DFT results

Within HSE06, SrCoO6Br in P312 (+1% uniaxial strain along [0001]) is found to have a calculated minimum direct band gap of 3.120 eV. In2Ga2TeS3Se2 in P1 was studied in HSE06, where its calculated minimum direct band gap equals 2.109 eV. Within PBEsol, AlInPAs in Pmm2 (under uniaxial strain of +1.5% in the [001] direction) is found to have a calculated minimum direct band gap of 0.799 eV. Within TASK, NaRa2O6Br in Fm-3m (-1.5% biaxial strain in the (001) plane, other dimensions held) is found to have a calculated minimum direct band gap of 2.332 eV. Within HLE17, α-bismuth selenide (under uniaxial strain of -1.2% in the [11-20] direction) is found to have a calculated minimum direct band gap of 0.916 eV. Experiment gives unstrained Bi2Se3 (tetradymite, R-3m) a band gap of 0.27 eV (298 K). Within HSE06, Cd3BiI3 in Pm is found to have a calculated minimum direct band gap of 0.741 eV and a reciprocal of the direction-averaged inverse hole effective mass of 0.151 mₑ. Tl3NbS4 in I-43m was studied in r2SCAN+rVV10, where its calculated minimum direct band gap equals 2.599 eV. Measurements on it find a band gap of 2.58 eV. Within SG4, rubidium hexafluorotantalate (RbTaF6) in Fm-3m (under uniaxial strain of +1% in the [001] direction) is found to have a calculated minimum direct band gap of 6.548 eV. Within M06-SX, B2PSb in R3m (under uniaxial strain of -1% in the [11-20] direction) is found to have a calculated minimum direct band gap of 1.769 eV. Zn2HgSeTe2 in Imm2 (under uniaxial strain of -0.5% in the [010] direction) was studied in HSE06, where its calculated minimum direct band gap equals 1.079 eV, its strain energy Es equals 0.135 meV atom⁻¹ and its σ (uniaxial, tension positive) equals -0.300 GPa. SrCaNBr in P-3m1 was studied in PBE0, where its calculated minimum direct band gap equals 3.888 eV. AgAlS2 in P3m1 (-1.5% biaxial strain in the (0001) plane) was studied in HSE06, where its calculated minimum direct band gap equals 2.818 eV. When unstrained AgAlS2 (I-42d) is measured, the band gap is 3.19 eV (single crystal, 300 K, thermoreflectance). Within HSE06, ZnHgCd2S4 in R3m (under uniaxial strain of +1% in the [1-100] direction) is found to have a calculated minimum direct band gap of 1.548 eV, a strain energy Es of 0.427 meV atom⁻¹ and a σ (uniaxial, tension positive) of 0.572 GPa. Within HSE06, Mg4ZnSe5 in R3m (+3% uniaxial strain along [1-100]) is found to have a calculated minimum direct band gap of 2.837 eV, a strain energy Es of 3.883 meV atom⁻¹ and a σ (uniaxial, tension positive) of 1.647 GPa. Sr2BaSb2 in P-3m1 was studied in HSE06, where its calculated minimum direct band gap equals 1.507 eV. Within MN15, Zr2Cu4Se3S3 in Cm ((001) in-plane biaxial strain of -4.5%) is found to have a calculated minimum direct band gap of 2.582 eV. Cd4MgS2Se3 in R3m was studied in PBEsol, where its calculated minimum direct band gap equals 0.793 eV. ordered Sc0.5In0.5N in R3m was studied in HSE06, where its calculated minimum direct band gap equals 2.291 eV. Within r2SCAN+rVV10, ordered Sn0.6Ge0.4S2 in P-3m1 (at the lattice parameters of Sn3Ge2Se10) (remark: doubtful: it relaxed to a cell whose proportions differ from the given one's by over 8%) is found to have a calculated minimum direct band gap of 0.733 eV. Within GW (G0W0 from r2SCAN), ZnCd5Se6 in P3m1 (at the lattice parameters of Cd5ZnS6) is found to have a calculated minimum direct band gap of 1.849 eV. orthorhombic yttrium indium oxide (pressure: 4.5 GPa) was studied in HSE06, where its calculated minimum direct band gap equals 4.500 eV. Zn3Mg2S4Te in R3m was studied in evGW0@r2SCAN, where its calculated minimum direct band gap equals 1.862 eV. Within r2SCAN, ordered AlP0.75Sb0.25 in R3m (under uniaxial strain of +2.4% in the [0001] direction) is found to have a calculated minimum direct band gap of 1.078 eV. Al2MgGeN4 in I-42m ((100) in-plane biaxial strain of +1.5%) was studied in r2SCAN, where its calculated minimum direct band gap equals 3.746 eV.